crystal; symmetry; observed; functional; result
Y3FeO6; Cmc21; -; DFT-PBE; calculated least direct gap 1.60 eV
FeNbAs; Pnma; -; DFT-PBE; volume 14.1 Å³/atom
Fe4Sr2Ba2O11; P4/mmm; -; DFT-r2SCAN; formation energy -2.29 eV/atom
Ba2GeP4; I-42d; -; DFT-r2SCAN; calculated least direct gap 1.37 eV
inverse perovskite InSm3N; -; -; DFT-r2SCAN; formation energy -1.10 eV/atom
manganese(II) iodide (MnI2); Pnnm; -; PBE, unrelaxed; "mean altermagnetic splitting in PBE 0.059 eV; largest altermagnetic splitting in PBE 0.30 eV; largest site moment in PBE 4.38 μB"
vanadium pentoxide (V2O5); F-43m; V2O5 (Pmmn): formation enthalpy -380 kcal/mol (298 K); r2SCAN+U; formation energy -2.02 eV/atom
AgSnSe2; R-3m; -; DFT-r2SCAN; bulk modulus 67 GPa
NbNF; Pmmn; -; r2SCAN+rVV10; magnetic moment 0.00 μB/atom
KTaO3; Fd-3m; KTaO3 (Pm-3m): volume 12.69 Å³/atom (298 K, diffraction); DFT-r2SCAN; volume 14.8 Å³/atom
sodium permanganate (NaMnO4); P3_121; -; DFT-PBE; bulk modulus 0 GPa
Ti2Cs3Cl9; P6_3/mmc; -; r2SCAN+rVV10; magnetic moment 0.00 μB/atom